Calculated properties

At the DFT (r2SCAN) level, HfSiC2 [R3m] (-2% uniaxial strain along [0001]) shows an a of 3.317 Å, a c of 16.34 Å, a volumetric mass density of 7.379 g/cm3, a mean distance to the closest neighbouring atom of 1.953 Å, a minimum first-shell distance around Hf of 2.090 Å and a distance from Hf to its farthest first-shell neighbor of 2.181 Å.
According to DFT (PBEsol), ordered Sc$_{0.5}$In$_{0.5}$N [R3m, rhombohedral] (-1.6% biaxial strain in the (0001) plane) has an a of 3.431 Å, a c of 17.09 Å, a volumetric mass density of 5.368 g/cm3, a mean distance to the closest neighbouring atom of 2.093 Å, a minimum first-shell distance around N of 2.075 Å and a distance from N to its farthest first-shell neighbor of 2.164 Å.
In experiments on unstrained Li2ZrN2 (P-3m1), a = 3.285, c = 5.461 Å (powder diffraction). At the DFT (PBEsol) level, Li2ZrN2 [P-3m1] (+2% uniaxial strain along [11-20]) shows an a of 3.267 Å, a c of 5.395 Å, a volumetric mass density of 4.383 g/cm3, a mean distance to the closest neighbouring atom of 2.095 Å, a minimum first-shell distance around N of 2.063 Å and a distance from N to its farthest first-shell neighbor of 2.252 Å.
Measurements on InN (P63mc) find a = 3.545, c = 5.703 Å (wurtzite, 298 K) and a density of 6.89 g/cm³ (hexagonal). At the DFT (PBEsol) level, indium nitride shows an a of 3.541 Å, a c of 5.721 Å, a volumetric mass density of 6.889 g/cm3, a mean distance to the closest neighbouring atom of 2.159 Å, a minimum first-shell distance around In of 2.159 Å and a distance from In to its farthest first-shell neighbor of 2.167 Å.